Calculated properties

* CdO (space group Pm-3n): GGA-PBEsol theoretical largest energy gap near the Fermi level 0.242 eV, theoretical electronic gap between occupied and empty levels 0.242 eV; vs experiment: CdO (rocksalt, Fm-3m): band gap 0.84 eV (300 K, indirect)
* RbICl (space group P-1), K substituting for Rb, 1 in 10: GGA-PBEsol theoretical largest energy gap near the Fermi level 1.918 eV, theoretical electronic gap between occupied and empty levels 1.918 eV
* B4PAs2Sb (space group Pmm2): GGA-PBEsol theoretical largest energy gap near the Fermi level 0.478 eV, theoretical electronic gap between occupied and empty levels 0.478 eV
* Pb2SeTe (space group Pmmn), neutral point defect Te_{Se}, 32-site supercell: HSE theoretical largest energy gap near the Fermi level 0.377 eV, theoretical electronic gap between occupied and empty levels 0.377 eV; vs experiment: undoped PbSe0.5Te0.5 (alloy, Fm-3m): band gap 0.3 eV (300 K, optical gap)
* lithium platinum oxide (Li8PtO6) (space group R-3), point defect N_{O}, 16.7% N-doped: TPSSh theoretical largest energy gap near the Fermi level 1.502 eV, theoretical electronic gap between occupied and empty levels 1.502 eV, net magnetic moment of the simulation cell (spin only) 1 μ_B, max. atomic spin moment m_s 0.512 μ_B
* MgTi2O5 (space group C2/c), Sc substituting for Ti, 1 in 12: GGA-PBEsol (remark: doubtful: the moment doesn't fit the electron count, so bands are partly filled on this k-mesh) theoretical largest energy gap near the Fermi level 2.693 eV, theoretical electronic gap between occupied and empty levels 0.000 eV; vs experiment: undoped MgTi2O5 (pseudobrookite, Cmcm): band gap 3.4 eV
* copper zinc tin selenide (Cu2ZnSnSe4) (space group I-42m), point defect Rh_{Cu}, 25% Rh-doped: rSCAN theoretical largest energy gap near the Fermi level 0.344 eV, theoretical electronic gap between occupied and empty levels 0.000 eV; vs experiment: undoped Cu2ZnSnSe4 (tetragonal (kesterite or stannite), I-4): band gap 0.95 eV (300 K, spectroscopic ellipsometry)
* AlGa7Se4Te4 (space group P3m1): HSE06+D3(BJ) theoretical largest energy gap near the Fermi level 0.903 eV, theoretical electronic gap between occupied and empty levels 0.903 eV
* Cd5S2Se3 (space group Cm): GGA-PBEsol theoretical largest energy gap near the Fermi level 0.519 eV, theoretical electronic gap between occupied and empty levels 0.519 eV
* trirutile O6Ta2V: PBE0 (remark: not the ground state) theoretical largest energy gap near the Fermi level 2.061 eV, theoretical electronic gap between occupied and empty levels 2.061 eV, max. atomic spin moment m_s 2.307 μ_B
* cubic GaN, neutral point defect N_{i}, 32-site supercell: LDA theoretical largest energy gap near the Fermi level 1.288 eV, theoretical electronic gap between occupied and empty levels 0.000 eV; vs experiment: undoped GaN (cubic, F-43m): band gap 3.23 eV (300 K)
* calcium copper platinum oxide (Ca7CuPt2O12) (space group C2), point defect Cl_{O} (site 3 of 6), 1 in every 24 substituted: HSE (remark: doubtful) theoretical largest energy gap near the Fermi level 2.440 eV
* Ga4PAs3 (space group Amm2), neutral P vacancy, 32-atom cell: HSE03 theoretical largest energy gap near the Fermi level 0.450 eV, theoretical electronic gap between occupied and empty levels 0.000 eV; vs experiment: Ga4PAs3 (alloy, F-43m): band gap 1.72 eV (film, photoluminescence)
* cadmium zinc telluride (CdZn7Te8) (space group P3m1), point defect Ga_{Zn} (site 5 of 7), 1 in every 21 substituted: HSE (remark: doubtful: the run may have ended in a false, metastable or unconverged electronic or spin state) theoretical largest energy gap near the Fermi level 1.052 eV, theoretical electronic gap between occupied and empty levels 0.000 eV, net magnetic moment of the simulation cell (spin only) 0.500 μ_B, max. atomic spin moment m_s 0.127 μ_B
* Al7As2InP6 (space group Cm), neutral point defect In_{Al} (site 2 of 7), 32-site supercell: r²SCAN theoretical largest energy gap near the Fermi level 1.751 eV, theoretical electronic gap between occupied and empty levels 1.751 eV
* Mg2SiO4 (space group P-3m1), Na substituting for Mg (site 1 of 2), 1 in 12: HSE theoretical largest energy gap near the Fermi level 6.228 eV, theoretical electronic gap between occupied and empty levels 0.057 eV, net magnetic moment of the simulation cell (spin only) 1 μ_B, max. atomic spin moment m_s 0.063 μ_B; vs experiment: undoped Mg2SiO4 (forsterite, Pnma): band gap 8.4 eV (single crystal)
* zinc-blende CdS (space group F-43m): revPBE0 theoretical largest energy gap near the Fermi level 2.874 eV, theoretical electronic gap between occupied and empty levels 2.874 eV; vs experiment: band gap 2.4 eV (zincblende, 300 K, direct)
* Mg2Pb3S4Se (space group C2/m), neutral point defect Vac_{Pb} (next to 3 S and 3 Se), 30-site supercell: MS2 theoretical largest energy gap near the Fermi level 0.978 eV, theoretical electronic gap between occupied and empty levels 0.000 eV
* Ga4GeSe7 (space group Pc), point defect Sb_{Se} (site 2 of 7), 1 in every 28 substituted: r2SCAN+D3(BJ) theoretical largest energy gap near the Fermi level 1.195 eV, theoretical electronic gap between occupied and empty levels 0.489 eV
* Al5Lu3O12 garnet, point defect Hf_{Lu}, 1 in every 12 substituted: HSE theoretical largest energy gap near the Fermi level 5.172 eV, theoretical electronic gap between occupied and empty levels 1.359 eV, net magnetic moment of the simulation cell (spin only) 1 μ_B, max. atomic spin moment m_s 0.398 μ_B; vs experiment: undoped Al5Lu3O12 (garnet, Ia-3d): band gap 7.0 eV
* BMg3N3 (space group P63/m), neutral point defect B_{N}, 28-site supercell: DD-PBE0 theoretical largest energy gap near the Fermi level 1.659 eV, theoretical electronic gap between occupied and empty levels 1.659 eV, net magnetic moment of the simulation cell (spin only) 2 μ_B, max. atomic spin moment m_s 0.534 μ_B
* BrHK2S (space group P21/m), neutral point defect Ne_{i}, 40-site supercell: DD-RSH-CAM theoretical largest energy gap near the Fermi level 6.566 eV, theoretical electronic gap between occupied and empty levels 6.566 eV
* In2TeSe (space group Cm): LDA theoretical largest energy gap near the Fermi level 0.468 eV, theoretical electronic gap between occupied and empty levels 0.468 eV
* Cs2Ag2TiS4 (space group P42/mcm): HSE theoretical largest energy gap near the Fermi level 2.476 eV, theoretical electronic gap between occupied and empty levels 2.476 eV; vs experiment: optical gap 2.44 eV (at an unstated temperature, from optical measurements)
* B-type O3Sc2, point defect Cu_{Sc} (site 2 of 3), 1 in every 12 substituted: HSE theoretical largest energy gap near the Fermi level 2.689 eV, theoretical electronic gap between occupied and empty levels 2.484 eV; vs experiment: undoped O3Sc2 (cubic, Ia-3): band gap 6.0 eV
* 15R-CSi, vanadium incorporated on the Si sublattice (site 5 of 5), 1 in every 35 substituted: r²SCAN (remark: doubtful: the run may have ended in a false, metastable or unconverged electronic or spin state) theoretical largest energy gap near the Fermi level 1.311 eV, theoretical electronic gap between occupied and empty levels 0.000 eV; vs experiment: undoped CSi (15R, R3m): band gap 2.9 eV (300 K)
* Al6As7B (space group R3m), point defect Zn_{Al} (site 2 of 6), 1 in every 24 substituted: HSE (remark: doubtful: a missing or small moment may come from starting with too little spin, or none) theoretical largest energy gap near the Fermi level 0.912 eV, theoretical electronic gap between occupied and empty levels 0.000 eV, net magnetic moment of the simulation cell (spin only) 0.000 μ_B, max. atomic spin moment m_s 0.000 μ_B
* SbTe (space group P-3m1), point defect As_{Sb} (site 1 of 3), 1 in every 24 substituted: B1WC (remark: doubtful) theoretical largest energy gap near the Fermi level 0.334 eV, theoretical electronic gap between occupied and empty levels 0.334 eV
* AgAlGeO4 (space group I-4): DD-r2SCANH theoretical largest energy gap near the Fermi level 5.220 eV, theoretical electronic gap between occupied and empty levels 5.220 eV
* scandium aluminum nitride (ScAlN2) (space group R3m), neutral point defect Vac_{Sc} (site 1 of 2), 32-site supercell: r²SCAN theoretical largest energy gap near the Fermi level 1.686 eV, theoretical electronic gap between occupied and empty levels 0.571 eV
* B5As3Sb2 (space group C2), Te substituting for Sb, 1 in 6: HSE theoretical largest energy gap near the Fermi level 1.469 eV, theoretical electronic gap between occupied and empty levels 0.000 eV
* Cd2SeTe3Zn2 (space group P3m1), point defect Sb_{Te} (site 2 of 3), 1 in every 12 substituted: HSE theoretical largest energy gap near the Fermi level 0.536 eV, theoretical electronic gap between occupied and empty levels 0.000 eV